Calculated properties

formula, symmetry, case, method, remark, result, measured
orthorhombic ZnPd₂Pt₅, Pbam, -, DFT-LDA, -, DOS near E_F (about ±0.4 eV) 1.117 states/eV per atom, -
monoclinic Ca₃V₂O₈ (calcium orthovanadate), C2/m, "Hf_V, 1 in 8", RS-DDH, doubtful, calculated maximum bandgap in the neighbourhood of the Fermi energy 3.152 eV, "undoped Ca3V2O8 (R3c): optical gap 3.55 eV (powder, UV-vis diffuse reflectance onset)"
Ni2Se3, R-3c, "neutral Ni vacancy, 30-atom cell, Ni-rich", MACE-MPA-0 (machine-learned potential), -, defect formation energy 0.96 eV, -
orthorhombic PdPtTi, Pnma, "V_Pt⁰, 24-atom cell, from the pure elements", DFT (PBEsol), -, defect formation energy 2.80 eV, -
hexagonal pentavanadium trisilicide, -, "Nb_V (15-fold site), 1 in 20", r2SCAN+rVV10, "doubtful: the cells may be in different spin or electronic states, so their differences needn't come from the stated change", spin polarization P close to the Fermi level -1.75 %; total spin magnetic moment of the cell 0.588 Bohr magnetons; maximum site-projected spin moment 0.883 Bohr magnetons, -
rhombohedral Al₃VZr₂, R3̄m, "Vac_V⁰, 24-atom cell", HSEsol, -, DOS near E_F (about ±0.4 eV) 0.587 states/eV per atom, -
tetragonal AlInSc₂N₄, P4/mmm, "(110) face, 8.9 Å film", DFT (PBEsol), -, EA 3.41 eV, -
cubic BiAuCa, -, "Lu_Ca, 1 in 8", r2SCAN+D3(BJ)-ATM, -, DOS near E_F (about ±0.4 eV) 0.217 states/eV per atom, -
Sc3As2, Pnma, -, HSE06 hybrid DFT, -, DOS near E_F (about ±0.4 eV) 0.514 states/eV per atom, -
tetragonal AlGaZnS₄, I4̄, "Bi_Zn, 1 in 5", r2SCAN meta-GGA, -, ΔE_sub 3.47 eV, -
Mg3ZnSe4, P-43m, "Te substituting for Se, 6.25% Te", r2SCAN meta-GGA, -, calculated maximum bandgap in the neighbourhood of the Fermi energy 2.657 eV; calculated gap between the highest occupied and lowest unoccupied levels 2.657 eV, -
Cs2HfCl5I, I4mm, -, r2SCAN meta-GGA, -, V/N 34.8 Å³ per atom, -
hexagonal NiFe₂Mn, P6̄m2, "V_Mn⁰, 36-atom cell", r2SCAN+rVV10, doubtful, total spin magnetic moment of the cell 85.62 Bohr magnetons, -
HfMoN2, Pnma, "(100) surface, 8.1 Å film", HSE12s, -, calculated band gap 0.00 eV, -
monoclinic VNbSb₄, Cm, -, DFT (PBEsol), -, DOS near E_F (about ±0.4 eV) 0.357 states/eV per atom, -
CrRh2, P63/mmc, "(0001) surface, 12.7 Å film", PBEsol+DMFT, -, maximum long-time d-shell magnetic moment in the paramagnetic phase 0.299 Bohr magnetons; maximum equal-time d-shell moment 2.066 Bohr magnetons; mass enhancement m*/m 1.271, -